Computed values

## Pd2ScCa (P4/mmm)
r2SCAN results
magnetization M: 0.00 μB per atom

## YInTe2 (R-3m)
r2SCAN+rVV10 results
volumetric mass density: 5.73 g/cm^3
cohesive energy: 4.14 eV per atom
electronic DOS g(EF): 0.016 per eV per atom

## InSc2N (P6_3/mmc)
r2SCAN+rVV10 results
magnetization M: 0.00 μB per atom

## Be2Ir3OsRu2 (P4/mmm)
r2SCAN results
E_form: -0.26 eV per atom

## Na5SiP3 (C2/m)
r2SCAN results
atomic volume: 22.6 Å3/atom

## Cu9Ga13S24 (P-4)
a calculation of effective masses (r2SCAN on HSE06+D3's structure, without spin-orbit coupling) results
average effective mass of holes: 2.62 m0
m*_DOS,e: 0.45 m0
electron effective mass in the lightest direction: 0.33 m0
maximum directional electron effective mass: 5.19 m0
splitting between the lowest and next conduction bands at the conduction band minimum: 0.38 eV
DOS effective mass md* for holes: 2.54 m0

## FeMnN2 (P4/mmm)
r2SCAN results
volumetric mass density: 6.34 g/cm^3
energy relative to the most stable decomposition products: 123 meV/atom
cohesive energy: 4.61 eV per atom
electronic DOS g(EF): 0.68 per eV per atom

## UNd2O6 (Immm)
r2SCAN results
remark: without LO-TO splitting
maximum zone-center phonon frequency (no LO-TO splitting): 641 cm^-1

## BiSBr (C2/m)
r2SCAN results
high-frequency dielectric constant ε∞: 7.16

## chalcopyrite MgSiN2
r2SCAN+rVV10 results
volumetric mass density: 3.17 g/cm^3
energy relative to the most stable decomposition products: 32 meV/atom
cohesive energy: 5.45 eV per atom
experiment: MgSiN2 (Pna21): density = 3.12 g/cm³ (X-ray density, X-ray powder diffraction)

## ZnMg2BN3 (P6_3/mmc)
an independent-particle absorption spectrum (r2SCAN+rVV10, shifted to HSE06's gap) results
optical birefringence at 589 nm: 0.147
589 nm refractive index: 2.26
calculated absorption onset offset E_onset − Eg: 0.01 eV

## HgCdI4 (P-4m2)
vdW-DF-cx results
magnetization M: 0.00 μB per atom

## PdNa2H2 (I4/mmm)
PBEsol results
product λ⟨ω²⟩ of EPC constant and mean square phonon frequency: 525 meV²
ω_log: 29.3 meV

## Sn4RhLa2 (Amm2)
phonons alone in r2SCAN, at 300 K results
r2SCAN electron mean free path at 300 K: 3.2 nm

## CuBe2Al (Fm-3m)
r2SCAN results
magnetization M: 0.00 μB per atom

## YSc2SbTe2 (P63/mmc)
r2SCAN results
atomic volume: 26.9 Å3/atom

## K3NbOHF7 (C2/c)
r2SCAN results
atomic volume: 16.0 Å3/atom
experiment: volume = 16.28 Å³/atom (diffraction)

## Ca5Ge3 (I4/mcm)
r2SCAN results
rms electron velocity at the Fermi level: 1.89 10⁵ m/s

## Rh2RbP2 (I4/mmm), element: Rh
r2SCAN, harmonic results
one-dimensional root-mean-square displacement of rhodium at 298 K from r2SCAN: 0.078 Å

## β-UO6S
r2SCAN results
volumetric mass density: 4.89 g/cm^3
energy relative to the most stable decomposition products: -82 meV/atom
cohesive energy: 5.55 eV per atom
experiment: UO6S (phase not stated): density = 5.24 g/cm³

## Ag3SCl (R3)
r2SCAN+rVV10 results
calculated minimum direct band gap: 1.21 eV

## BeNH (P4/nmm)
HSE06 results
calculated minimum direct band gap: 4.68 eV

## Mg44Ba5P10 (Cmmm), wavelength: 800, thickness: 10
r2SCAN results
minimum principal-axis plasma energy ħω_p,min: 0.03 eV
median-to-maximum ratio of the plasma frequencies along the three principal axes: 0.99
optical reflectivity at a wavelength of 800 nm: 84 %
plasmonic FOM (−Re ε/Im ε) at 800 nm: 1.66
lightness in CIE L*a*b* colour space: 88
color coordinate a*: 0.00

## AgBrF (P4/mmm)
optB86b-vdW results
volumetric mass density: 5.48 g/cm^3
energy relative to the most stable decomposition products: 32 meV/atom
electronic DOS g(EF): 0.42 per eV per atom